First-principles data

Within SevenNet-0 (machine-learned potential), SiCO4 [P21, no. 4] is found to have a shear modulus (Hill average) of 42.84 GPa, a Young's modulus (Hill average) of 101.6 GPa, a Poisson's ratio (Hill average) of 0.185, a longitudinal speed of sound in a polycrystal of 6.535 km/s, a transverse speed of sound in a polycrystal of 4.061 km/s and an elastic Debye temperature of 597.6 K.
A sheet of tungsten disulfide (strained +3% along both in-plane axes) was studied in DFT-PBEsol, where its electron affinity equals 4.30 eV.
ordered RuGe0.5Si0.5 [P21, no. 4] (uniaxial strain ε = +3% along [100]) was studied in HSEsol (remark: doubtful: the step to a band edge, which was taken from another method's bands, may not hold here), where its computed smallest direct gap equals 0.543 eV. In experiments on unstrained RuGe0.5Si0.5 (alloy, P213), the band gap is 0.2 eV (electrical transport).
Within DFT (LDA), PrRh3C2 [P6/mmm, no. 191] is found to have a computed band gap of 0.00 eV.